HSE06 predicts that Rb2KSbS4 [I-42m] has a calculated band-gap energy of 3.37 eV.

r²SCAN gives Ba3Mg8Ag3 [Immm] an absorption cross section per unit volume of a small sphere in water from 400 to 700 nm of 32 μm²/μm³ and an absorption cross section per unit volume of a small sphere in water from 700 to 1350 nm of 4.2 μm²/μm³.

r²SCAN+rVV10 gives SrLaAuTeSe2 [Cmcm] an absolute value of the nuclear quadrupole coupling constant of lanthanum of 18.8 MHz, a maximum lanthanum nuclear quadrupole resonance (NQR) frequency of 4.00 MHz, a principal EFG component Vzz at the Te site of -23.8 ×10²¹ V/m², a quadrupole asymmetry parameter for tellurium of 0.17, a principal EFG component Vzz at the Se site of 20.5 ×10²¹ V/m² and a quadrupole asymmetry parameter for selenium of 0.07.

In experiments on BaYbCo4O7 (P31c), the volume is 13.37 Å³/atom (diffraction). r²SCAN+U gives BaYbCo4O7 [No. 9] an atomic volume of 13.4 A^3/atom.

r²SCAN gives Sc2AuZn3 [No. 25] an elastic constant C44 of 63.6 GPa, an elastic constant C55 of 40.7 GPa and an elastic constant C66 of 43.9 GPa.

r²SCAN+rVV10 gives CsNbSBr4 [No. 5] a me* of 2.00 m₀.

r²SCAN shifted to the HSE06 gap predicts that ZnRuTeO6 [P42nm] has a long-wavelength refractive index of 2.41, a high-frequency dielectric constant ε∞ of 5.82, a refractive index at 589 nm of 2.60, a Δn(λ → ∞) of 0.245, an optical anisotropy Δn (589 nm) of 0.336 and a direct absorption onset at α = 1 μm⁻¹ of 2.40 eV.

r²SCAN predicts that CaAgW2O8 [No. 2] has an absolute local spin moment on Ag including SOC of 0.39 μB.

r²SCAN predicts that Co3AlSi5 [No. 15] has a Co 3d orbital occupancy per atom of 8.1, a Co 3d-band center vs. EF (occupied states) of -2.06 eV, an Al 3p orbital occupancy per atom of 2.1, an Al 3p-band center vs. EF (occupied states) of -4.68 eV, a Si 3p orbital occupancy per atom of 2.8 and a Si 3p-band center vs. EF (occupied states) of -4.32 eV.

r²SCAN predicts that Hf4CuSi4 [No. 12] has an elastic constant C46 of 2.6 GPa.

r²SCAN+rVV10 shifted to the HSE06 gap predicts that Cs2P2S6 [No. 71] has a long-wavelength refractive index of 2.03, a high-frequency dielectric constant ε∞ of 4.10, a refractive index at 589 nm of 2.10, a Δn(λ → ∞) of 0.183, an optical anisotropy Δn (589 nm) of 0.221 and an Abbe value of 16.

r²SCAN+rVV10 shifted to the HSE06 gap predicts that TaRhS4 [Pmn21] has an index of refraction for a-polarized light (589 nm) of 3.18, a refractive index at 589 nm for light polarized along b of 4.05 and a n (E ∥ c, λ = 589 nm) of 3.23.

r²SCAN+rVV10 shifted to the HSE06 gap gives C12H22Br2 [No. 15] a long-wavelength refractive index of 1.75, a high-frequency dielectric constant ε∞ of 3.07, a refractive index at 589 nm of 1.80, a Δn(λ → ∞) of 0.240, an optical anisotropy Δn (589 nm) of 0.312 and an Abbe value of 19.

r²SCAN gives FePd9Te2 [P4/mmm] a Fe–Pd nearest-neighbor distance of 2.71 Å, a first-neighbor distance r(Pd–Pd) of 2.71 Å and a Pd–Te nearest-neighbor distance of 2.83 Å.

r²SCAN predicts that Pd8GaSb2 [No. 12] has a principal EFG component Vzz at the Ga site of -4.54 ×10²¹ V/m², a quadrupole asymmetry parameter for gallium of 0.97, an absolute value of the nuclear quadrupole coupling constant of gallium of 18.8 MHz, a maximum gallium nuclear quadrupole resonance (NQR) frequency of 10.8 MHz, a principal EFG component Vzz at the Sb site of 5.35 ×10²¹ V/m² and a quadrupole asymmetry parameter for antimony of 0.30.

r²SCAN gives Zr2ZnGe [No. 11] a Zn–Ge nearest-neighbor distance of 2.51 Å, a Zr–Ge nearest-neighbor distance of 2.79 Å and a Zr–Zn nearest-neighbor distance of 2.79 Å.

HSE06 gives RbPbCuCl6 [No. 5] a calculated band-gap energy of 0.93 eV.

r²SCAN predicts that Ca2YNbO6 [C2/m] has an electron DOS mass mde of 1.2 m₀, a CB effective density of states at 300 K of 3.3e+19 cm^-3, a spacing of the two lowest CBs of 0.30 eV, a valence-band hole effective mass of 4.1 m₀, a mdh* of 5.2 m₀ and a NV (300 K) of 3e+20 cm^-3.

r²SCAN predicts that U2AsON [P3m1] has a reflectance (λ = 450 nm) of 36 %, a reflectance (λ = 550 nm) of 36 %, a reflectance (λ = 633 nm) of 34 % and a reflectance (λ = 650 nm) of 33 %.

r²SCAN gives CaPdPtIn [F-43m] a DOS at the Fermi level of 0.44 per eV per atom.

r²SCAN+rVV10 gives TaNbCTe2 [No. 156] a ⟨V_Bader⟩(Ta) of 12.9 Å^3, a ⟨V_Bader⟩(Nb) of 13.0 Å^3, a ⟨V_Bader⟩(C) of 12.6 Å^3 and a ⟨V_Bader⟩(Te) of 30.2 Å^3.

r²SCAN gives Zr4NbC5 [No. 139] a real dielectric function ε1(633 nm) of 7.1 and an imaginary part of the dielectric function at 633 nm of 15.

r²SCAN+rVV10 gives C12H24HgI2O6 [No. 12] a Hg 5d orbital occupancy per atom of 9.9, a centre of gravity of the occupied Hg 5d states with respect to the top of the valence band of -5.18 eV, a H 1s orbital occupancy per atom of 0.7, a centre of gravity of the occupied H 1s states with respect to the top of the valence band of -5.06 eV, a C 2p orbital occupancy per atom of 2.7 and a centre of gravity of the occupied C 2p states with respect to the top of the valence band of -5.34 eV.

As measured, FeCr2O4 (Fd-3m) has a longitudinal speed of sound of 8.65 km/s (298 K). As measured, FeCr2O4 (spinel, Fd-3m) has a Debye temperature of 371 K (single crystal, from elastic constants, from single-crystal elastic constants, apparently counted per formula unit rather than per atom). r²SCAN+U gives FeCr2O4 [I41/amd] a B/G of 2.70, a longitudinal wave speed cL of 7.58 km s⁻¹, a transverse sound velocity of 3.78 km s⁻¹, a mean sound speed of 4.24 km s⁻¹, a Debye temp. of 575 K and a κ_min of 1.7 W m-1 K-1.